First-principles data

Compound & Space group & System & Functional & Volume per atom [Å3/atom] & observed \\
\hline
MgO & P4$_{2}$/mnm & -0.5% strain applied along the [110] axis & PBEsol & 12.4 & unstrained MgO (Fm-3m): volume 9.34 Å³/atom (diffraction) \\